Computed values

1. TaTiMo2P4 (space group Pmm2): PET-OMAD-S (machine-learned potential) lowest optical phonon at the zone centre (negative if imaginary) 128.8 cm⁻¹
2. CdMgSSe (space group Pmm2): PBEsol static dielectric constant 8
3. Cs3KAu2P2 (space group Pm): r2SCAN hole mass (harmonic mean over directions) 1.298 m_e
4. CuH2N (space group P-42_1m): RPA@r2SCAN formation energy 0.2 eV/atom
5. Sc3NiCu2 (space group Cmmm): CHGNet 0.3.0 (machine-learned potential) volume 17 Å³/atom
6. IrTeBr (space group P3m1), on the lattice of IrTeCl: rMGGAC calculated smallest direct gap 1.907 eV
7. ZrVPb (space group I4/mmm), with the lattice vectors of ZrVSb: HSE06 lowest optical phonon at the zone centre (negative if imaginary) 66.57 cm⁻¹
8. CdPbP2 (space group I-42d): PBEsol bulk modulus 57 GPa
9. Zr4Nb3VW4 (space group P2/m): PBEsol volume 18 Å³/atom
10. ordered Mg0.5Zn0.5O (space group Pmmn): HSE06 calculated band gap 4.2 eV; vs measured: Mg0.5Zn0.5O (alloy, P63mc): band gap 4.5 eV (film)
11. Cd3SeTe2 (space group Pmm2): r2SCAN (remark: without LO-TO splitting) highest zone-center phonon frequency 183 cm-1
12. Ni2AuSn2 (space group P3m1), under 3 GPa pressure: MACE-MPA-0 (machine-learned potential) (remark: without LO-TO splitting) highest zone-center phonon frequency 228 cm-1
13. TaTi2W3 (space group P4/mmm): PBEsol bulk modulus 221 GPa
14. RbScO2 (space group P6_3/mmc), under 6 GPa pressure: PBEsol (remark: without LO-TO splitting) highest zone-center phonon frequency 611 cm-1
15. Ba2CdBi2 (space group Cmc2_1): PBEsol formation energy -0.8 eV/atom
16. Na2PbCdCl6 (space group R3): PBEsol (remark: without LO-TO splitting) highest zone-center phonon frequency 246 cm-1